We ran HSE on a MgZrN₂(110) slab (space group I4₁/amd) (11.0 Å thick film) and found that its calculated band gap is 1.91 eV.
We ran r²SCAN on an ordered PbSe₀.₈Te₀.₂(001) slab (space group Immm) (10.9 Å thick film) and found that its electron affinity is 4.37 eV.
When the (010) surface of BaPtZn3 (space group Cmc21) (18.0 Å film) is calculated with GGA-PBEsol, the density of states within about 0.2 eV of the Fermi level is 0.490 states/eV per atom.
We ran optB88-vdW on Ba2TiSnO6 (space group Fm-3m) and found that its elastic Debye temperature is 539.2 K.
We ran r²SCAN+rVV10 on a neutral nickel vacancy (3-fold site) in HfTi₂Ni₂Si₃ (space group Pm) (simulation box of 32 atoms) and found that its density of states within about 0.4 eV of the Fermi level is 0.752 states/eV per atom.
We ran HSE on an InGa₂PSb₂(010) slab (space group Cm) (8.5 Å thick film) and found that its electron affinity is 3.63 eV.
When the (100) surface of Ba3SiCl2 (space group Immm) (7.0 Å film) is calculated with HSE, the calculated band gap is 0.00 eV.
We ran r²SCAN on KAuCl4 (space group P21/c) and found that its formation energy is -1.12 eV per atom. As measured, KAuCl4 (P21/c) has a formation enthalpy of -609 kJ/mol (isoperibol solution calorimetry).
When Sc substituting for In (site 1 of 2) in In3Te4 (space group R-3m) (8.33% Sc) is calculated with rVV10, the density of states within about 0.4 eV of the Fermi level is 0.351 states/eV per atom.
We ran r²SCAN on Ba₈Zn₄N₄SbAs₂P (space group Cm) and found that its volume is 26.6 Å³ per atom.
When a NbRh(110) slab (space group Pmma) (5.1 Å thick film) is calculated with r²SCAN+rVV10, the density of states within about 0.2 eV of the Fermi level is 0.821 states/eV per atom.
When YCu₃P₂ (space group C2/m) is calculated with GGA-PBEsol, the lowest optical phonon at the zone centre (negative if imaginary) is 69.65 cm⁻¹.
We ran r²SCAN+rVV10 on substitutional nickel on the palladium site (next to 6 Sn and 3 Y) in YPdSn (space group P31m) (on 1 of 9 sublattice sites) and found that its density of states within about 0.4 eV of the Fermi level is 0.366 states/eV per atom.
We ran r²SCAN on the (001) surface of CaCrO3 (space group Pnma) (5.2 Å film) (remark: not the ground state) and found that its largest spin moment on one atom is 1.630 μB.
When the (0001) surface of Nb2V3Mo2 (space group R-3m) (12.5 Å film) is calculated with r²SCAN, the surface energy is 2.95 J/m².
When the neutral oxygen self-interstitial in YNbO₄ (space group P2/c) (simulation box of 24 atoms) is calculated with HSEsol, the calculated widest gap near the Fermi level is 4.979 eV and the calculated gap between filled and empty levels is 4.979 eV. In the lab, undoped YNbO4 (monoclinic fergusonite, C2/c) shows a band gap of 4.56 eV (powder, 300 K, diffuse reflectance).